Ti2SSe2Te (P-3m1)
functional: PBE+D3(BJ)
average volume per atom: 21.4 A^3/atom

W5Ti2 (Fmmm, orthorhombic)
functional: BLYP
average volume per atom: 16.8 A^3/atom

VTi2HfO8 (Pm, monoclinic), +2.4% [100] uniaxial strain
functional: DFT (r2SCAN)
average volume per atom: 10.9 A^3/atom

ordered NiGe0.5Si0.5 (Pmc2_1, orthorhombic), -1.5% [010] uniaxial strain
functional: DFT (PBEsol)
average volume per atom: 12.4 A^3/atom

germanium(IV) nitride (I-43d, cubic)
functional: MACE-MPA-0 (machine-learned potential)
average volume per atom: 11.8 A^3/atom

ordered Ge0.375Si0.625 (P3m1, trigonal), -2% (0001) biaxial strain
functional: DFT-LDA
average volume per atom: 19.6 A^3/atom

B2 MnPd
functional: DFT (PBEsol)
average volume per atom: 14.2 A^3/atom
measured: volume = 15.63 Å³/atom (diffraction)

CuAl2 (P4/mmm, tetragonal)
functional: DFT (PBEsol)
average volume per atom: 15.9 A^3/atom
measured: CuAl2 (I4/mcm): volume = 14.96 Å³/atom (diffraction)